With r2SCAN, we obtain for Cs₂NaLaF₆ (Fm-3m) an electron effective mass m* of 0.47 m_0.
With PBEsol, we obtain for the tungsten cobalt silicide WCo$_{2}$Si (Fm-3m) a magnetization M of 0.22 μB per atom.
With PET-OMAD-S (machine-learned potential), we obtain for ordered Cd$_{0.5}$Hg$_{0.5}$S (P3m1) a volume of 25.0 Å³ per atom.
With EAM (force field), we obtain for Fe$_{2}$Pt$_{3}$Ni$_{3}$ intermetallic (P4mm) a softest optical mode frequency at q = 0 (negative if unstable) of 93.34 cm⁻¹.
Calculations on the lanthanum platinum silicide LaPt$_{2}$Si$_{2}$ (P4/nmm) (+1.2% shear strain between [001] and [110]) with PET-MAD-S 1.6 (machine-learned potential) yield a strain energy per atom of 0.530 meV atom⁻¹ and a τ of 0.756 GPa.
With PBE, we obtain for Mo (Im-3m) an incompressibility of 266 GPa. Experimentally, it has a bulk modulus of 272 GPa (body-centred cubic, XRD in diamond-anvil cell).
Calculations on Cs5RbBr6 (P2/m) (-2.4% uniaxial strain along [100], other dimensions held) with PBE yield a calculated minimum direct energy gap of 4.258 eV.
Calculations on the lithium tantalum niobium oxide Li$_{2}$TaNbO$_{6}$ (R-3) (+4.5% shear strain between [11-20] and [1-100]) with HSE06@PBE yield a calculated VBM–CBM gap of 4.68 eV.
Calculations on WOS (Cmmm) (-1% uniaxial strain along [100]) with PBE yield a density of states within about 0.2 eV of the Fermi energy of 0.420 states/eV per atom, a strain energy per atom of 1.761 meV atom⁻¹ and a uniaxial tensile stress (negative in compression) of -3.427 GPa.
Calculations on Ga3AlAs4 (P1) (Cm order with 42% unlike pairs) with PET-OMat-S (machine-learned potential) yield a relative energy E$_{rel}$ (reference: Pm ordering) of -0.021 meV atom⁻¹.
With rigid-ion Morse (force field), we obtain for ZrTiO4 (I-4m2) (+1.5% uniaxial strain along [001]) a strain energy per atom of 1.658 meV atom⁻¹ and a uniaxial tensile stress (negative in compression) of 2.725 GPa.
With PBEsol, we obtain for ZnCdAsCl (P-6m2) a density of states within about 0.2 eV of the Fermi energy of 0.240 states/eV per atom and a mean Fermi speed of 4.059 10⁵ m/s.
Calculations on KBiTi2O6 (Fm-3m) (at 4 GPa) with revPBE (remark: doubtful) yield a directional harmonic mean hole mass ⟨1/m$_{h}$*⟩⁻¹ of 1.382 m_0.
With PBEsol, we obtain for LiAgTaNbO$_{6}$ (R3) (on the lattice of NaLiTaNbO6) an average nearest-neighbor distance ⟨d$_{NN}$⟩ of 1.976 Å and an avg. NN distance at the Ag site (6 neighbors) of 2.500 Å.
Calculations on the lanthanum scandium titanium oxide La$_{2}$ScTiO$_{6}$ (P4/mmm) with PBE yield a formation energy of -3.26 eV per atom.
With optB88-vdW, we obtain for the gallium aluminum antimonide Ga$_{5}$AlSb$_{6}$ (P3m1) a volume of 30.6 Å³ per atom.
Calculations on the potassium sodium lithium selenide KNaLi$_{2}$Se$_{2}$ (P4mm) (+2% biaxial strain in the (001) plane) with PBE yield a softest optical mode frequency at q = 0 (negative if unstable) of 80.06 cm⁻¹, an average electronic part of the relative permittivity of 4.320, a n$_{avg}$ (long-wavelength limit, mean over directions) of 2.079 and a Δn (n$_{e}$ − n$_{o}$) of -0.043.
Calculations on MgGeNBi (P3m1) with PBEsol yield a c$_{44}$ of -1.51 GPa.
With r2SCAN, we obtain for ordered W$_{0.5}$Mo$_{0.5}$O$_{3}$ (P4/mmm) (remark: doubtful: it includes the strain energy of another functional's geometry) a formation energy of -2.14 eV per atom.
Calculations on ZnO (P42/mnm) (-2.25% uniaxial strain along [100]) with GW (G0W0@PBE) yield a calculated VBM–CBM gap of 1.83 eV. Experiment gives unstrained ZnO (phase not stated) a band gap of 3.37 eV (direct, bulk, approximate).
With PET-MAD-S 1.6 (machine-learned potential), we obtain for AgIn (P-6m2) (+2.25% uniaxial strain along [11-20]) a strain energy per atom of 0.873 meV atom⁻¹ and a uniaxial tensile stress (negative in compression) of 0.592 GPa.
Calculations on thiospinel FeIn$_{2}$S$_{4}$ with PBEsol yield a magnetization M of 0.57 μB per atom.
With PBE+D3(BJ), we obtain for Hf$_{2}$SSe$_{2}$Te (Cm) (+2.4% uniaxial strain along [001], other dimensions held) an average nearest-neighbor distance ⟨d$_{NN}$⟩ of 2.662 Å, a distance from sulfur to the closest atom in its first coordination shell of 2.535 Å and a d$_{max}$ from S to its first coordination shell of 2.572 Å.
With rigid-ion Morse (force field), we obtain for ordered Ge$_{0.25}$Si$_{0.75}$O$_{2}$ (C2/m) (-3% biaxial strain in the (100) plane) a volume of 8.3 Å³ per atom.